According to B3LYP, hexagonal NaAuTe (P63/mmc, no. 194) (uniaxial [0001] strain of +1%) has a theoretical minimum direct band gap of 0.581 eV. At the PBE0@PBE level, t-HfO2 (biaxially strained by +3% in the (001) plane) shows a theoretical minimum direct band gap of 6.764 eV. In experiments on unstrained HfO2 (phase not stated), the smallest direct gap is 5.9 eV. At the DFT-PBE level, Na2LiScF6 (Fm-3m) shows a theoretical minimum direct band gap of 6.124 eV. According to DFT-HSE06, tetragonal Ba3SnTi2O9 (P4/mmm, no. 123) (under 8 GPa pressure) has a theoretical minimum direct band gap of 3.455 eV. According to GW (G0W0@LDA), cubic RbBr (Fm-3m, no. 225) (using the RbI cell parameters) has a theoretical minimum direct band gap of 6.357 eV. Measurements on unstrained RbBr (NaCl structure, Fm-3m) find a band gap of 7.51 eV. According to optB88-vdW, triclinic SbI3Cl8 (P-1, no. 2) (+1% strain along [100], no Poisson relaxation) has a theoretical minimum direct band gap of 0.926 eV. According to DFT (LDA), Sr2ZrHfO6 (Amm2) has a theoretical minimum direct band gap of 3.740 eV. According to GW (G0W0@PBEsol), hexagonal BN (P-6m2, no. 187) (sheared by +2.25% between the [1-100] and [0001] axes) has a theoretical minimum direct band gap of 6.109 eV. Experiment gives BN (hexagonal (layered), P63/mmc) a smallest direct gap of 6.42 eV (film, 300 K, photocurrent excitation spectroscopy). At the HSE06@PBE level, tetragonal Ta2O5 (I4/mmm, no. 139) (under 5 GPa pressure) shows a theoretical minimum direct band gap of 3.564 eV. In experiments on Ta2O5 (Amm2) at ambient pressure, the band gap is 4.0 eV (powder, diffuse reflectance). At the DFT-HSE06 level, hexagonal Sc2YAlO6 (P-6m2, no. 187) (using the Sc2InAlO6 cell parameters) shows a theoretical minimum direct band gap of 5.104 eV. At the GW (G0W0@PBEsol) level, monoclinic GaAl3Sb2As2 (Pm, no. 6) shows a theoretical minimum direct band gap of 0.956 eV. At the BLYP level, trigonal MgZn2Te3 (P3m1, no. 156) (biaxially strained by +1.6% in the (11-20) plane) shows a theoretical minimum direct band gap of 1.117 eV.